PBE predicts that YRe$_2$B$_6$ in Immm has a D$_{calc}$ of 9.59 g/cm3, a formation energy with respect to competing phases of 135 meV/atom, a cohesive energy (E$_{coh}$) of 6.78 eV/atom and a density of states at the Fermi level of 0.36 per eV per atom. PBE gives LaRuAsO in P4/nmm a D$_{calc}$ of 7.46 g/cm3, a formation energy with respect to competing phases of -111 meV/atom, a cohesive energy (E$_{coh}$) of 6.17 eV/atom and a density of states at the Fermi level of 0.24 per eV per atom. r2SCAN+U+rVV10 gives CrTiO$_3$ in Cc (remark: the magnetic order is undecided) a net spin moment of 0.40 μB/atom. r2SCAN+rVV10 gives As1 K1 Sb2 Zn3 in P4/nmm, tetragonal an average volume per atom of 25.0 Å³ per atom. r2SCAN predicts that ScPd$_6$Bi in Fm$\bar{3}$m has an average volume per atom of 16.4 Å³ per atom. r2SCAN+rVV10 gives Ba$_3$Zr$_2$S$_7$ in Cmcm an average volume per atom of 26.6 Å³ per atom. When Ba3Zr2S7 (I4/mmm) is measured, the volume is 26.55 Å³/atom (295 K, diffraction). HSEsol gives SnTaS$_2$ in P6$_3$/mmc an average volume per atom of 20.2 Å³ per atom. In the lab, it shows a volume of 20.49 Å³/atom (diffraction). a fit to the RPA's screening (on r2SCAN's bands) gives BeB$_2$S$_4$ in I$\bar{4}$ a range-separation parameter of 1.39 Å⁻¹.